Simulation summary

potassium chromite (space group I-42d) by r2SCAN → largest atomic moment 2.33 μB, magnetisation 0.58 T, size of the spin polarisation at Fermi level 100 %, lead of parallel spins over the best other order 39.5 meV per magnetic atom
thulium(III) telluride (space group Fddd) by r²SCAN+rVV10 (remark: 4f moments left out) → net magnetic moment 0.00 μB/atom
LuOCl (space group R-3m) by r²SCAN+D4 → density 6.82 g/cm³, energy above competing phases -98 meV/atom
Ca6Zr5TiF36 (space group C2/m) by PBE0 → net magnetic moment 0.00 μB/atom
Cs7Fe4Te8 (space group R3m) by r²SCAN+rVV10 (remark: the magnetic order is undecided) → largest atomic moment 3.31 μB, magnetisation 0.11 T, lead of parallel spins over the best other order -129 meV per magnetic atom
NbAl4 (space group Cmcm) by r2SCAN → density 4.21 g/cm³, energy above competing phases 105 meV/atom, cohesive energy 4.44 eV/atom, states at Fermi level 0.47 per eV per atom
ferrous titanate (space group Cc) by r²SCAN+U → volume 10.5 Å³/atom; vs expt.: FeTiO3 (R-3): volume = 10.53 Å³/atom (diffraction)
Lu(OH)2Cl (space group P21/m) by PBE → net magnetic moment 0.00 μB/atom
tetraphosphorus hexasulfide (space group P21/m) by r²SCAN+D4 (remark: the crystal is unstable) → energy given off on taking up O2 6.21 eV per molecule
Sr2Cu3O4Cl2 (space group I4/mmm) by r2SCAN → formation energy -1.77 eV/atom
CsBaMg3P3 (space group P4/nmm) by LAK → net magnetic moment 0.00 μB/atom
Ba4Mo13O14N7 (space group P4/mmm), spin polarization neglected by r2SCAN → volume 12.4 Å³/atom
lutetium oxyfluoride (space group Pnma) by HSE06 → calculated band gap 7.22 eV
K2PtS2 (space group Immm) by HSE06 → net magnetic moment 0.00 μB/atom
lithium manganese(III) oxide (space group C2/c) by r²SCAN+U → net magnetic moment 0.00 μB/atom
TiBe2C2 (space group P-3m1) by r2SCAN → net magnetic moment 0.00 μB/atom
BaLuO2Cl (space group Pnma) by r2SCAN → density 6.50 g/cm³, energy above competing phases 216 meV/atom, cohesive energy 5.87 eV/atom
lithium gallium telluride (space group Pna21) by HSE06 → calculated band gap 2.42 eV; vs expt.: LiGaTe2 (chalcopyrite, I-42d): band gap = 2.41 eV (single crystal, 298 K)
TiCl3 (space group Cmcm) by PBE → volume 31.0 Å³/atom; vs expt.: TiCl3 (R-3): volume = 24.04 Å³/atom (diffraction)
Y3InB (space group Pm-3m), (310) face by r2SCAN → surface energy 1.22 J/m2
cesium monoxide (space group P42/mnm) by r²SCAN+rVV10 → net magnetic moment 0.00 μB/atom
hydrated lime (space group C2/c) by HSE06 → volume 9.9 Å³/atom; vs expt.: Ca(OH)2 (P-3m1): volume = 10.96 Å³/atom (diffraction)
BeAlBO4 (space group I212121) by r2SCAN → density 3.34 g/cm³, energy above competing phases 122 meV/atom, cohesive energy 6.41 eV/atom
Rb3MnO4 (space group Cmc21) by PBE → formation energy -1.68 eV/atom